First-principles data

* KHgP<sub>3</sub>O<sub>9</sub> (P2<sub>1</sub>2<sub>1</sub>2<sub>1</sub>): r²SCANh average volume per atom 14 Å³/atom; vs expt.: volume 13.96 Å³/atom (diffraction)
* Ag<sub>2</sub>HgSnSe<sub>2</sub>S<sub>2</sub> (C2): r2SCAN average volume per atom 26 Å³/atom
* Ag<sub>2</sub>Au<sub>2</sub>In (C2/c): r2SCAN average volume per atom 18 Å³/atom
* Sr2CoWO6 (C2/m): r²SCAN+U average volume per atom 12 Å³/atom; vs expt.: Sr2CoWO6 (P21/c): volume 12.39 Å³/atom (diffraction)